Calculated properties

Li6Sb2Se3S3 [P1]
functional: PBEsol
harmonic average of the effective mass of holes over crystal directions: 1.121 m_e
energy of mixing ΔE_mix (reference states: Li3SbS3 and Li3SbSe3, both in space group R-3): 4.425 meV per atom

Ge3Si3N8 [P-6], Ga dopant on a Ge site (GaGe), 1 out of 6
functional: PET-OMat-S+D3(BJ) (machine-learned potential)
substitutional energy: 0.65 eV

FeAg3 [Pm-3m]
functional: r2SCAN
remark: not the ground state
total magnetic moment per atom: 0.78 μB per atom

TiRuO4 [Cmmm], (010) face, film 6.7 angstroms in thickness
functional: r2SCAN
remark: doubtful: it includes the strain energy of another functional's geometry
surface energy per unit area: 0.62 J/m²

ScZnAlO4 [R3m], neutral O vacancy (VO) (next to 1 Al and 3 Zn), -3% biaxial epitaxial strain on (0001) (ordered-phase indexing), 28-atom simulation cell
functional: HSE06+D3(BJ)
calculated largest gap near E_F: 3.848 eV
calculated ε(lowest unoccupied) − ε(highest occupied): 3.848 eV

SiGe2N4 [P21/m]
functional: PET-OMAD-S (machine-learned potential)
V/N: 11.7 Å3/atom

AlAs, (110) surface slab, with a thickness of about 10 Å
functional: PBE
E_vac − E_VBM: 5.32 eV

TaNbCo4 [F-43m], neutral Ta-on-Co antisite, 24-atom cell, from the pure elements
functional: MACE-MPA-0 (machine-learned potential)
ΔE_f: 0.65 eV

ScGaAl2S6 [R3], Pb dopant on an Al site (PbAl) (site 2 of 2), 1 out of 6
functional: PBE
substitutional energy: 2.35 eV

TiTaGe2 [Amm2]
functional: PBE
E_form: -0.30 eV atom⁻¹

InBAs2 [P3m1], (11-20) face, film 5.6 angstroms in thickness
functional: PBEsol
vacuum work function: 4.89 eV

MoSSe [Pm], I dopant on a Se site (ISe) (site 2 of 4), 1 out of 8
functional: PET-OMat-S+D3(BJ) (machine-learned potential)
substitutional energy: 0.84 eV

Nb2AsP [Imm2], (010) face, film 5.1 angstroms in thickness
functional: PBEsol
surface energy per unit area: 2.79 J/m²

rhombohedral MoS2, 2D sheet, 2L
functional: r²SCAN+D3(BJ)-ATM
remark: doubtful
EA: 4.39 eV
experimental value: MoS2 (P63/mmc): electron affinity 4 eV

CaTi4P6O24 [R-3], neutral Ti vacancy (site 1 of 2), 35-atom cell
functional: PBE
net spin magnetisation per cell: 4 μB
highest spin magnetic moment among all atomic sites: 0.344 μB

H2NiO2 [P-3m1]
functional: r²SCAN+rVV10
highest spin magnetic moment among all atomic sites: 1.686 μB
experimental value: ordered moment 2 μB (beta, brucite type, powder, for Ni, neutron diffraction)

ilmenite-type MnGeO3 [R-3], neutral Ge vacancy (VGe), simulation box of 40 atoms
functional: PBEsol
net spin magnetisation per cell: 2 μB
highest spin magnetic moment among all atomic sites: 4.375 μB

Li4Cd2SiGeO8 [Pm]
functional: PBEsol
lattice parameter a: 5.102 Å
cell length b: 6.534 Å
unit-cell parameter c: 5.420 Å

hexagonal perovskite RbNiCl3, neutral Rb vacancy (VRb), simulation box of 30 atoms
functional: PBE
net spin magnetisation per cell: 11 μB
highest spin magnetic moment among all atomic sites: 1.347 μB

monoclinic ZrO2 [P21/c], (001) surface, 10.6 Å film
functional: HSE06
remark: doubtful: a label or description may not fit the structure that was computed
EA: 2.70 eV
experimental value: ZrO2 (phase not stated): electron affinity 2.5 eV

Na2ThF6 [P-62m], neutral interstitial O atom (O(i)), simulation box of 27 atoms
functional: PBEsol
calculated largest gap near E_F: 3.536 eV
calculated ε(lowest unoccupied) − ε(highest occupied): 3.536 eV

WMoS4 [C2/m], 2D sheet, 3L
functional: HSE06@PBE
E_vac − E_VBM: 5.42 eV

Y2TiNiO6 [P21/c]
functional: RPBE
total magnetic moment per atom: 0.20 μB per atom

PbSiGe2 [R3m], (11-20) face, film 4.2 angstroms in thickness
functional: PBE
surface energy per unit area: 0.53 J/m²